Computed values

Crystal	Symmetry	Case	Method	Remark	Result	observed
CdI2-type TiCl2	P-3m1	-	rev-vdW-DF2	-	cell length a 3.258 Å; unit cell dimension c 6.276 Å	a = 3.561, c = 5.875 Å
orthorhombic O₆SrTa₂	Pnma	-	BLYP	-	cell length a 11.291 Å; lattice parameter b 7.756 Å; unit cell dimension c 5.725 Å	a = 11.013, b = 7.632, c = 5.621 Å (diffraction, on the paper's own axes)
AlB2-type B₂Ta	-	-	LAK	-	elastic stiffness constant C33 441 GPa; elastic stiffness constant C44 212 GPa; elastic stiffness constant C66 234 GPa	-
argyrodite-type Ag₇AsS₆	-	geometry optimized with r2SCAN	B3LYP	-	theoretical minimum vertical gap between the valence and conduction bands 1.81 eV	-
reedmergnerite (BNaO₈Si₃)	-	-	DFT (LDA)	-	formation enthalpy -3.0 eV per atom	-
A15 SnV₃	Pm3̄n	-	B3LYP	in its own antiferromagnetic order	net magnetization 0.0 μ_B/atom	-
antifluorite Na₂Te	-	-	vdW-DF-cx	-	cell length a 7.321 Å	a = 7.329 Å (antifluorite)
hexagonal Co₃V	P6₃/mmc	-	MACE-MPA-0 (a learned potential that was trained on PBE), at its own relaxed structure and not DFT's	-	formation enthalpy -0.2 eV per atom	-
hcp Ru	P63/mmc	-	SCAN	-	cell length a 2.696 Å; unit cell dimension c 4.243 Å	a = 2.706, c = 4.282 Å (hcp, 293 K)
Co4Nb2O9	P-3c1	-	r²SCAN+D4	-	cell length a 5.130 Å; unit cell dimension c 14.066 Å	a = 5.174, c = 14.146 Å (297 K, diffraction)
6H-Ba₃O₉Sb₂Zn	-	-	hybrid DFT (HSE06)	-	theoretical electronic band gap 4.2 eV	-
CdS₄Sc₂ thiospinel	-	-	DFT-PBEsol	-	average volume per atom 22 A^3/atom	-
Mg2Si	Fm-3m	-	revPBE+D3	-	incompressibility 61 GPa	bulk modulus = 55 GPa (Voigt average from measured stiffnesses)
cubic IrMnSn	F4̄3m	-	hybrid DFT (HSE06)	-	formation enthalpy -0.4 eV per atom	-
rock salt EuS	-	-	revPBE	-	isotropic shear modulus 36.2 GPa; isotropic Young's modulus 86.2 GPa; isotropic Poisson ratio ν 0.191; elastic stiffness constant C11 117 GPa; elastic stiffness constant C12 11.2 GPa; elastic stiffness constant C13 11.2 GPa	C11 = 131 GPa (cubic, 77 K), C12 = 11 GPa (ultrasonic velocity)
monoclinic Ca₂O₇Ta₂	C2	-	BLYP	-	optical dielectric constant 4.58	-
CSnZr₂ MAX phase	P6₃/mmc	-	DFT (r2SCAN)	-	cell length a 3.381 Å; unit cell dimension c 14.610 Å	a = 3.358, c = 14.57 Å (211 MAX phase)
C14 Laves phase Cr₂Ti	-	-	rVV10	-	cell length a 4.895 Å; unit cell dimension c 7.867 Å	a = 4.942, c = 7.992 Å (powder XRD)
AlB2-type B₂Y	-	-	revPBE+D3	-	formation enthalpy -0.7 eV per atom	-
cubic O₃SrTi	Pm3̄m	-	BEEF-vdW	-	average volume per atom 12 A^3/atom	volume = 11.91 Å³/atom (diffraction)
CsH2PO4	P21/m	-	optB88-vdW	-	elastic stiffness constant C33 42.0 GPa; elastic stiffness constant C44 10.1 GPa; elastic stiffness constant C66 10.6 GPa	-
PbO	P4/nmm	-	HSEsol	-	optical dielectric constant 5.49	-
ThOS	P4/nmm	on the r2SCAN structure	LC-ωPBE	-	theoretical electronic band gap 6.8 eV	optical gap = 2.22 eV (at an unstated temperature, by optical absorption, on a single crystal)
fluorite-type H₂Lu	Fm3̄m	-	BLYP	-	formation enthalpy -0.6 eV per atom	formation enthalpy = -49.5 kcal/mol (from dissociation pressures)
chalcopyrite CdP₂Sn	-	-	PBE0	of the electrons alone, at long wavelengths	refr. index 3.07; birefringence δ 0.0353	refractive index = 3.1 (chalcopyrite, at 1600 nm)
FeAl2O4	Fd-3m	-	rev-vdW-DF2	in its own antiferromagnetic order	net magnetization 0.0 μ_B/atom	-
Heusler Ni2VSn	Fm-3m	-	MS2	in its own antiferromagnetic order	net magnetization 0.0 μ_B/atom	-
tetragonal Hg₂Pt	P4/mmm	-	LAK	-	average volume per atom 25 A^3/atom	volume = 21.33 Å³/atom (diffraction)
trigonal Ge₃O₁₁Pb₅	P3	-	RPBE	-	average volume per atom 19 A^3/atom	volume = 16.76 Å³/atom (diffraction)
alpha-BLiO₂	-	-	DFT-PBEsol	-	average volume per atom 9 A^3/atom	volume = 9.26 Å³/atom (diffraction)
tetragonal Ba₉O₃₀SrTi₁₀	P4	-	DFT (LDA)	-	optical dielectric constant 6.38	-
CsCl-type CoTi	-	-	BLYP	-	elastic stiffness constant C33 233 GPa; elastic stiffness constant C44 54.4 GPa; elastic stiffness constant C66 54.4 GPa	C44 = 68 GPa (rectangular parallelepiped resonance)